lanthanum fluorosulfide in R3̄m / GW (G0W0 from r2SCAN) / theoretical energy gap: 4.23 eV; vs experimental value: LaSF (P4/nmm): band gap 2.71 eV (powder, diffuse reflectance)
BaPdTe in F-43m / QSGW / theoretical energy gap: 1.61 eV
Ti₄CdC₂P in P6̄m2, fixed Ti₄InC₂P cell / HISS / theoretical energy gap: 0.00 eV
Al₂NP in Pmn2₁, under 3 GPa / B3LYP / theoretical energy gap: 1.66 eV
OsSi₄P₄ in P1, +1.5% [010] uniaxial strain / HSE06 / theoretical energy gap: 2.18 eV
Ba₃P₂O₂S₆ in P3̄m1 / LDA / theoretical energy gap: 1.55 eV
wolframite indium tantalate in P2/c, +1% biaxial strain parallel to (001) / optB86b-vdW / theoretical energy gap: 3.62 eV
Li₂CsCl₃ in Immm / r2SCAN0 / theoretical energy gap: 7.80 eV
CsK₃H₄ in I4/mmm, +2.4% biaxial strain parallel to (001) / PBEsol / theoretical energy gap: 2.42 eV
CuInSiS₄ in I4̄, +1% biaxial strain parallel to (001) / HSE06 / theoretical energy gap: 2.67 eV
IrRhZnAl in F4̄3m, under biaxial strain of -2.4% in the (110) plane, other dimensions fixed / HSEsol+SOC / theoretical energy gap: 0.00 eV
In3Ga2As4Sb in R3m, at 1.5 GPa / HSE06 / theoretical energy gap: 0.00 eV
cubic perovskite potassium magnesium fluoride, applied [001]–[110] shear of +3.38% / HSEsol / theoretical energy gap: 9.54 eV
Ti₂TaNb₃ in Cmmm, fixed Ti₂TaMo₃ cell / HSE06 / theoretical energy gap: 0.00 eV
Mg₂HfTiAg₈ in Immm / GAM / theoretical energy gap: 0.00 eV
InAl₂N₃ in P3̄m1 / AM05 / theoretical energy gap: 2.47 eV
Mg₄Bi₂AsPO₁₂ in Amm2, under 6 GPa / HSE06 / theoretical energy gap: 5.04 eV
YCuTe₂O₈ in P1̄, fixed YCuW₂O₈ cell / HSE06 (remark: doubtful) / theoretical energy gap: 1.17 eV
Nb4B2SnP in P-6m2 / PBEsol / theoretical energy gap: 0.00 eV
HfSiC₂ in Pmc2₁ / HSE06 / theoretical energy gap: 1.03 eV
lithium fluoride in Fm3̄m, -1.6% biaxial strain parallel to (110) / DD-r2SCANH / theoretical energy gap: 15.70 eV; vs experimental value: unstrained LiF (Fm-3m): band gap 13.7 eV (single crystal, optical absorption)
GaAlTeS in P3m1, -2.4% biaxial strain parallel to (0001) / r2SCAN+rVV10 / theoretical energy gap: 0.72 eV
Hf₂SSe₃ in P1̄ / HSE06 / theoretical energy gap: 1.18 eV; vs experimental value: Hf2SSe3 (alloy, P-3m1): band gap 1.35 eV (300 K, optical absorption edge)
pyrite-type SiN₂ / LDA (VWN) / theoretical energy gap: 5.10 eV
Mg5S4Se in R3m / r2SCAN / theoretical energy gap: 3.42 eV
Li₃InMn₄Sn₄ in I4mm / r2SCAN / theoretical energy gap: 0.00 eV
BaP₃ in C2/m, +2% biaxial strain parallel to (100) / LDA / theoretical energy gap: 0.44 eV
potassium niobate in P4mm / OFR2 / theoretical energy gap: 1.62 eV
copper(II) fluoride in Cmce / HSE03 / theoretical energy gap: 3.68 eV
MgGa₂Te₄ in P4̄2m / HSE06 / theoretical energy gap: 1.46 eV
ScMoN3 in Ama2, +1.5% biaxial strain in the (100) plane / r2SCAN / theoretical energy gap: 0.98 eV
VIr₂Zn in P4/mmm, under 2 GPa / TM / theoretical energy gap: 0.00 eV